Simulation summary

Compound & Symmetry & System & Method & Remark & Result & expt. \\
\hline
ScInAlN3 & P3m1 & - & PBE & - & electron effective mass 0.54 m_e & - \\
bismuth aluminum oxide (BiAlO$_3$) & P4mm, no. 99 & - & PBE+D3(BJ) & - & lowest optical phonon at the zone centre (negative if imaginary) 38.12 cm⁻¹; mean electronic relative permittivity 5.788; long-wavelength refractive index (mean over directions) 2.406; birefringence (extraordinary less ordinary index) -0.342 & - \\
TaNbS$_2$Se$_2$ & - & sheet, -2% uniaxial strain along the shortest lattice vector & PBEsol & - & transverse strain in the plane 0.381 % & - \\
niobium tungsten vanadium oxide (Nb$_2$WVO$_8$) & C2/m, no. 12 & under biaxial strain of +1.6% in the (100) plane & revPBE & not the ground state & magnetic moment 0.21 μB/atom & - \\
indium copper sulfide (InCu$_3$S$_3$) & R$\bar{3}$, no. 148 & - & MACE-MPA-0 (machine-learned potential) & without LO-TO splitting & highest zone-center phonon 265 cm-1 & - \\
scandium indium nitride (Sc$_2$InN$_3$) & I4/mmm, no. 139 & - & PBE & - & density 5.657 g/cm³; mean distance to the nearest neighbour 2.238 Å; lattice constant a 3.236 Å; lattice constant c 13.84 Å; mean distance from the In site to its 6 nearest neighbours 2.318 Å & - \\
Cd$_2$LaSbO$_6$ & R$\bar{3}$, no. 148 & - & PBE & - & volume 14.8 Å³/atom & - \\
K2AgVSe4 & Fddd & -1% biaxial strain in the (001) plane & SevenNet-0 (machine-learned potential) & - & energy relative to the unstrained cell 0.559 meV/atom; mean in-plane stress, positive in tension -0.302 GPa & - \\
open-framework elemental silicon (Si24) & Cmcm, no. 63 & - & PBEsol & - & volume 21.6 Å³/atom & Si (Fd-3m): volume 20.02 Å³/atom (300 K, diffraction) \\
Ga2AlB3N6 & P3m1 & - & PBE+D3 & - & density of states within about 0.4 eV of the Fermi level 0.258 states/eV per atom & - \\
tungsten molybdenum oxide (WMo$_3$O$_{12}$) & Pm, no. 6 & under biaxial strain of +1.5% in the (001) plane & PBE & - & electron effective mass 1.08 m_e & - \\
Pd$_2$SiGe & P2$_1$, no. 4 & uniaxial [010] strain of -3% & PBE & doubtful & longest distance from Pd to its first shell of neighbours 3.267 Å & - \\
Cu$_2$PbGeO$_4$ & P$\bar{3}$m1, no. 164 & - & PBEsol & - & density of states within about 0.2 eV of the Fermi level 0.383 states/eV per atom & - \\
zinc-blende GaSb & F-43m & - & r2SCAN+rVV10 & - & theoretical smallest direct gap 0.472 eV & band gap 0.72 eV (cubic, 300 K) \\
tungsten zirconium telluride (WZr$_3$Te$_8$) & Imm2, no. 44 & - & optB88-vdW & - & theoretical band gap 0.00 eV & - \\
InGaZnO$_4$ (indium gallium zinc oxide) & R3m, no. 160 & uniaxial [11$\bar{2}$0] strain of +2% & PBEsol & doubtful & hole mass (harmonic mean over directions) 1.010 m_e & - \\
In$_2$AsSb & P3m1, no. 156 & - & PBEsol & - & volume 31.3 Å³/atom & - \\
SiC (carborundum) & P3m1, no. 156 & - & non-SCC DFTB (tight binding) & - & energy relative to the wurtzite structure -9.66 meV/atom & - \\
NiAs-type manganese monoselenide & - & uniaxial [1$\bar{1}$00] strain of -1% & PBE & without LO-TO splitting & highest zone-center phonon 195 cm-1 & - \\
cesium rubidium strontium chloride (CsRbSr$_2$Cl$_6$) & Amm2, no. 38 & under biaxial strain of +1% in the (001) plane & r2SCAN & - & volume 33.4 Å³/atom & - \\
copper indium aluminum oxide (Cu$_2$InAlO$_4$) & P$\bar{6}$m2, no. 187 & uniaxial [0001] strain of +2% & PBEsol & - & uniaxial stress, positive in tension 7.250 GPa & - \\
simple cubic elemental antimony & - & optimized from Pm-3m input geometry & rev-vdW-DF2 & - & volume 29.8 Å³/atom & volume 31.55 Å³/atom (diffraction) \\
LiY$_2$Al intermetallic & Fm$\bar{3}$m, no. 225 & - & LDA (VWN) & - & density of states within about 0.2 eV of the Fermi level 0.878 states/eV per atom; mean Fermi velocity 2.297 10⁵ m/s & - \\
Cs$_2$FCl & R$\bar{3}$m, no. 166 & under biaxial strain of +1.2% in the (0001) plane & r2SCAN & - & volume 34.4 Å³/atom & - \\